vdW-DF run on rock-salt LaAs [Fm-3m] (remark: doubtful) finished: N(E) within ~0.4 eV of EF = 0.117 states/eV per atom
revPBE run on MoRu2Al [Fm-3m] (remark: doubtful) finished: N(E) within ~0.4 eV of EF = 0.748 states/eV per atom
GGA-PBEsol run on InPd2Sr2 [C2/c, No. 15] finished: N(E) within ~0.4 eV of EF = 0.489 states/eV per atom
WC run on Ti2PBr [P-6m2], Se substituting for Br, under +2% of biaxial strain in the (0001) plane (on the ordered crystal's own axes), 25% Se finished: N(E) within ~0.4 eV of EF = 0.845 states/eV per atom
PBE+rVV10L run on TiN, neutral missing nitrogen atom, 32-atom supercell (remark: doubtful: the k-mesh, or the interpolation on it, may be too coarse) finished: N(E) within ~0.4 eV of EF = 0.413 states/eV per atom
DFT-LDA run on Nb3TaS4Se4 [P3m1, No. 156], nitrogen atom occupying a sulfur lattice site (site 1 of 4), 25% N doping finished: N(E) within ~0.4 eV of EF = 0.571 states/eV per atom
AM05 run on hexagonal WC finished: N(E) within ~0.4 eV of EF = 0.153 states/eV per atom
GGA-PBE run on Si2CGe [Cm, No. 8], at a (10-10) biaxial strain of +2%, indices referred to the ordered structure's axes finished: N(E) within ~0.4 eV of EF = 0.234 states/eV per atom
GGA-PBEsol run on LaSbTe [P4/nmm], neutral Sb-on-Te antisite, 24-atom cell (remark: doubtful) finished: N(E) within ~0.4 eV of EF = 0.305 states/eV per atom
r²SCAN run on tetragonal perovskite RuSrO3 [I4/mcm, No. 140] finished: N(E) within ~0.4 eV of EF = 0.299 states/eV per atom, electron spin polarization in an energy window around EF = -74.24 %, maximum spin magnetic moment on a single atom = 1.447 μ_B; vs measured: RuSrO3 (Pnma): ordered moment = 1.4 μB (for Ru, neutron powder diffraction)
PBE+D3(BJ) run on ordered TiS0.5Se1.5 [P3m1, No. 156], tantalum atom occupying a titanium lattice site (next to 6 Se), 1-in-8 replacement (remark: doubtful) finished: N(E) within ~0.4 eV of EF = 0.452 states/eV per atom
r²SCAN+SOC run on PtNiSi2 [Pm], Ge substituting for Si (next to 2 Ni, 4 Pt and 5 Si), 8.33% Ge finished: N(E) within ~0.4 eV of EF = 0.262 states/eV per atom
GGA-PBEsol run on half-Heusler BiCuMg [F-43m, No. 216] finished: N(E) within ~0.4 eV of EF = 0.180 states/eV per atom
DFT-LDA run on Ti2V2GeSi7 [C2] finished: N(E) within ~0.4 eV of EF = 0.379 states/eV per atom
GGA-PBEsol run on Pb4Pt [Ccce, No. 68] (remark: doubtful) finished: N(E) within ~0.4 eV of EF = 0.498 states/eV per atom
r²SCAN run on CsTe2O6 [R-3m] finished: N(E) within ~0.4 eV of EF = 0.007 states/eV per atom
r²SCAN run on Nb4CN [P2_1/m, No. 11], hafnium atom occupying a niobium lattice site (next to 3 C), 6.25% Hf doping finished: N(E) within ~0.4 eV of EF = 0.405 states/eV per atom
r²SCAN+rVV10 run on Co3Al2Fe [P-3m1] finished: N(E) within ~0.4 eV of EF = 0.379 states/eV per atom, electron spin polarization in an energy window around EF = 13.24 %, maximum spin magnetic moment on a single atom = 2.892 μ_B
GGA-PBEsol run on Ti6Hf2CN7 [I4/mmm, No. 139], tin atom occupying a titanium lattice site (next to 1 C and 5 N), 1-in-12 replacement finished: N(E) within ~0.4 eV of EF = 0.399 states/eV per atom
GGA-PBEsol run on RuIrO4 [Cmmm], under -1.5% of biaxial strain in the (100) plane ({110} on the underlying tetragonal axes) finished: N(E) within ~0.4 eV of EF = 0.489 states/eV per atom
revTPSS run on Y3Pd4 [R-3], Au substituting for Pd (site 2 of 3), 6.25% Au finished: N(E) within ~0.4 eV of EF = 0.538 states/eV per atom
PBE+D3(BJ) run on Cu2CaSrO4 [P4/mmm, No. 123], neutral missing calcium atom, 32-atom supercell finished: N(E) within ~0.4 eV of EF = 0.306 states/eV per atom
GGA-PBE run on Al10Co3PtRh [Pm, No. 6], neutral missing aluminum atom (site 6 of 10), 30-atom supercell finished: N(E) within ~0.4 eV of EF = 0.417 states/eV per atom
GGA-PBE run on SnTaBa2O6 [P4/mmm, No. 123], niobium atom occupying a tantalum lattice site, 1-in-4 replacement finished: N(E) within ~0.4 eV of EF = 0.118 states/eV per atom
GGA-PBE run on Ni6AsP2 [P-6, No. 174] finished: N(E) within ~0.4 eV of EF = 0.552 states/eV per atom
r²SCAN run on Al4RhRu3 [Im-3m, No. 229], neutral missing ruthenium atom, 32-atom supercell finished: N(E) within ~0.4 eV of EF = 0.550 states/eV per atom
r²SCAN run on Ta2WPtSi4 [Pm] finished: N(E) within ~0.4 eV of EF = 0.508 states/eV per atom
GGA-PBEsol run on HfN [P6_3/mmc, No. 194], neutral missing nitrogen atom, +1% biaxial strain in the (0001) plane, 36-atom supercell finished: N(E) within ~0.4 eV of EF = 0.256 states/eV per atom
SCAN run on TaNbC2 [R-3m] finished: N(E) within ~0.4 eV of EF = 0.329 states/eV per atom
RPBE+D3 run on Si4GeC3 [P-43m, No. 215] (remark: doubtful) finished: N(E) within ~0.4 eV of EF = 0.118 states/eV per atom
DFT-LDA run on Cr2Te3 [R-3], neutral Te interstitial, 30-atom cell (remark: doubtful) finished: N(E) within ~0.4 eV of EF = 0.695 states/eV per atom, net magnetic moment of the simulation cell (spin only) = 1.488 μ_B
GGA-PBE run on Ta2HfC3 [P2/m, No. 10] finished: N(E) within ~0.4 eV of EF = 0.282 states/eV per atom